Simulation summary

lithium aluminum ditelluride in R3m | PET-OMat-S (machine-learned potential) | energy of formation: -0.63 eV per atom
In4GaAlAs6 in P3m1 | GGA-PBEsol | calculated band gap: 0.00 eV
Gd3Mn2C6 in P6_3/m | PBE+U | net moment: 1.70 μB per atom
SiGe in Pmna, -2% biaxial strain in the (001) plane | Tersoff (force field) (remark: without LO-TO splitting) | top optical phonon: 533 cm⁻¹ [lab value: Si0.5Ge0.5 (diamond-type random alloy, Fd-3m): highest zone-centre phonon = 490 cm⁻¹ (film, 300 K, Raman scattering)]
zinc-blende ZnS | vdW-DF-cx | volume: 19.4 Å³ per atom [lab value: volume = 19.09 Å³/atom (diffraction)]
Ta6Cr7 in R-3m | MACE-MPA-0 (machine-learned potential) | elastic constant C44: 57.42 GPa
ordered Ga0.25Al0.75Sb in Cm | AM05 | calculated smallest direct gap: 0.813 eV
Hg11Ga4P4Cl16 in C2/m | PET-OMAD-S (machine-learned potential) | volume: 29.5 Å³ per atom [lab value: volume = 29.07 Å³/atom (293 K, diffraction)]
antifluorite diberyllium carbide, [110] axis strained uniaxially by +1.5% | GGA-PBEsol | density: 2.452 g/cm³ | mean distance to the nearest neighbour: 1.864 Å | shortest distance from C to its first shell of neighbours: 1.864 Å | longest distance from C to its first shell of neighbours: 1.888 Å | mean transverse strain: -0.142 % [lab value: unstrained Be2C (Fm-3m): density = 2.4 g/cm³]
TiNbRu4PtAl3 in Amm2 | GGA-PBE | calculated band gap: 0.00 eV
ordered Sn0.25Si0.625Ge0.125 in P3m1, [11-20] axis strained uniaxially by +0.5% | GFN1-xTB (tight binding) | volume: 24.8 Å³ per atom
PtNi3 in P2/m, pressurized to 12 GPa | MEAM (force field) (remark: doubtful: it relaxed to a cell whose proportions differ from the given one's by over 8%) | volume: 11.6 Å³ per atom
Sr3Ru2O5Br2 in I4/mmm, (001) in-plane biaxial strain of +3% | r²SCAN | calculated band gap: 0.00 eV
Fe3Co4 in R-3m, [11-20] axis strained uniaxially by +1.6% | MEAM (force field) | energy relative to the unstrained cell: 2.059 meV/atom | uniaxial stress, positive in tension: 3.492 GPa
Pb3HfZr2O9 in Cmmm | GGA-PBEsol | volume: 14.1 Å³ per atom
carborundum in P-6m2 | DFT-LDA (remark: doubtful: it includes the strain energy of another functional's geometry) | energy relative to the P3m1 structure: 1339 meV/atom
spinel magnesium chromite, pressurized to 5 GPa | GGA-PBE | net moment: 0.86 μB per atom
W2MoO9 in P4/mmm, pressurized to 7.5 GPa | PET-OMAD-S (machine-learned potential) | volume: 13.3 Å³ per atom
VAl3N in Pm-3m, on the lattice of VFe3N | revPBE | density of states within about 0.2 eV of the Fermi level: 0.771 states/eV per atom | spin polarisation near the Fermi level: -72.52 % | largest spin moment on one atom: 0.645 μB
anatase titanium(IV) oxide in I4_1/amd, (110) in-plane biaxial strain of -1% | GFN1-xTB (tight binding) (remark: doubtful) | hole mass (harmonic mean over directions): 1.185 m_e [lab value: unstrained TiO2 (anatase, I41/amd): hole mass = 0.8 m_e]
CaGaGeH in P3m1, +2% biaxial strain in the (0001) plane | HSE06@PBE | calculated band gap: 0.80 eV
half-Heusler HfPdSn | GGA-PBE | calculated band gap: 0.38 eV
Cd2AsCl in R3m, (0001) in-plane biaxial strain of +1.6% | WC | lowest optical phonon at the zone centre (negative if imaginary): 12.54 cm⁻¹
LiBiTi2O6 in R3, +3% biaxial strain in the (0001) plane | GGA-PBE | mean electron mass: 0.85 electron masses
orthorhombic MgSiN2 in Pna21, -1.2% biaxial strain in the (010) plane | GGA-PBEsol | energy relative to the unstrained cell: 2.566 meV/atom | mean in-plane stress, positive in tension: -3.171 GPa
SnWS2Se2 in Cm | rVV10 (remark: doubtful) | density of states within about 0.2 eV of the Fermi level: 0.252 states/eV per atom
InAg3Li4S4 in P-43m | DFT-LDA (remark: without LO-TO splitting) | top optical phonon: 353 cm⁻¹
Al3AsSb2 in Imm2 | GGA-PBE | volume: 27.8 Å³ per atom
LaLuO3 in P3m1 | SCAN | mean electron mass: 1.10 electron masses
L12 TiCo3 in Pm-3m | EAM (force field) | shear modulus (Hill average): 56.26 GPa | Young's modulus (Hill average): 150.6 GPa | elastic constant C11: 192.0 GPa | elastic constant C12: 137.0 GPa | elastic constant C44: 90.52 GPa | Poisson's ratio (Hill average): 0.338
BiSbTe3, nanosheet, +6% in-plane biaxial strain | PBE+D3 (remark: doubtful) | electron affinity: 4.46 eV
HfAu2 in I4/mmm | GGA-PBE | energy of formation: -0.58 eV per atom